Calculated properties

## TiBiF6 in R-3, #148
DFT (PBEsol) results
volume: 16.5 Å³ per atom

## V6CoPd in Pm-3
SevenNet-l3i5 (machine-learned potential) results
volume: 13.1 Å³ per atom

## Fe2CoMo in P4/mmm, #123
r2SCAN meta-GGA results
remark: doubtful
volume: 12.1 Å³ per atom

## Sn5SSe5Te4 in P3m1, -1% biaxial strain in the (0001) plane
rev-vdW-DF2 results
volume: 27.8 Å³ per atom

## Nb4MoGa in P4/mcc
OFR2 results
volume: 17.4 Å³ per atom

## Ga3PtMg3Ge2 in P-62m, #189
r²SCAN+rVV10 results
volume: 17.4 Å³ per atom

## AsTe2 in R-3m, #166
rVV10 results
volume: 29.5 Å³ per atom

## Hf3NbSe8 in P-6m2
rev-vdW-DF2 results
volume: 23.6 Å³ per atom

## Fe7Ru3PdNi3 in P4mm
PET-OMat-S (machine-learned potential) results
volume: 12.2 Å³ per atom

## C4H5N3O2 in P1, #1, at 1.5 GPa
HSE06+D3(BJ) results
volume: 8.8 Å³ per atom
experiment: C4H5N3O2 (P1) at ambient pressure: volume 9.69 Å³/atom (105 K, diffraction)

## NbS in I41md, #109
GFN1-xTB (tight binding) results
remark: doubtful: it relaxed to a cell whose proportions differ from the given one's by over 8%
volume: 16.5 Å³ per atom
experiment: NbS (P-6m2): volume 15.55 Å³/atom (diffraction)

## AlGaMn in P42/mmc, #131
AM05 results
volume: 15.4 Å³ per atom

## Al2Mg3P4 in C2/c, #15
DFT (PBEsol) results
volume: 19.6 Å³ per atom

## Au6MnHf in C2/m, #12, +1.2% uniaxial strain along [010]
HISS results
volume: 17.7 Å³ per atom

## Pb2SrTe3 in P-3m1, #164
DFT (PBEsol) results
volume: 34.4 Å³ per atom

## SiGe in P3m1, #156
BEEF-vdW results
volume: 22.0 Å³ per atom

## Hf5Bi4 in I4/m, +0.8% biaxial strain in the (001) plane
DFT (PBEsol) results
volume: 25.3 Å³ per atom

## L10 CuAu in P4/mmm, #123, -0.8% uniaxial strain along [110]
vdW-DF3-opt2 results
volume: 14.5 Å³ per atom
experiment: unstrained CuAu (P4/mmm): volume 14.39 Å³/atom (diffraction)

## tetragonal TiCaO3 perovskite
HSE06 hybrid DFT results
volume: 11.1 Å³ per atom
experiment: volume 11.76 Å³/atom (298 K, diffraction)

## Zn2Hg4S3Te3 in P3m1, #156
SOGGA results
volume: 27.3 Å³ per atom

## Al4NiCoIr2 in P4/mmm, #123
MACE-MPA-0 (machine-learned potential) results
volume: 12.8 Å³ per atom

## HfMnCu2S4 in I-42m, #121
PET-OMat-S (machine-learned potential) results
volume: 20.3 Å³ per atom

## C2N2Se in Pbca, #61
r²SCAN+D3(BJ) results
volume: 18.2 Å³ per atom
experiment: volume 18.94 Å³/atom (200 K, diffraction)

## VLaO4 in I41/a, #88
AM05 results
volume: 13.3 Å³ per atom
experiment: VLaO4 (P21/c): volume 13.90 Å³/atom (293 K, diffraction)

## MoWS4 in Pmma, #51
GFN1-xTB (tight binding) results
remark: doubtful: it relaxed to a cell whose proportions differ from the given one's by over 8%
volume: 17.3 Å³ per atom

## TlSrO6I in P312, #149
SOGGA11 results
volume: 16.7 Å³ per atom

## W5TaTi2 in P42/mmc, #131
EAM (force field) results
volume: 16.5 Å³ per atom

## ZrNCl in P4/nmm, #129
DFT (PBEsol) results
volume: 16.9 Å³ per atom
experiment: ZrNCl (R-3m): volume 17.29 Å³/atom (diffraction)

## In3Cu3Pd4Ni2 in P3m1, #156, at 6 GPa
DFT (PBEsol) results
volume: 13.9 Å³ per atom

## HgMg2ZnTe4 in Pmm2
PET-OMat-S (machine-learned potential) results
volume: 33.8 Å³ per atom

## CrFCl2 in Immm, #71
rev-vdW-DF2 results
volume: 18.7 Å³ per atom

## CoNiSn2 in P21/m
r2SCAN meta-GGA results
volume: 16.3 Å³ per atom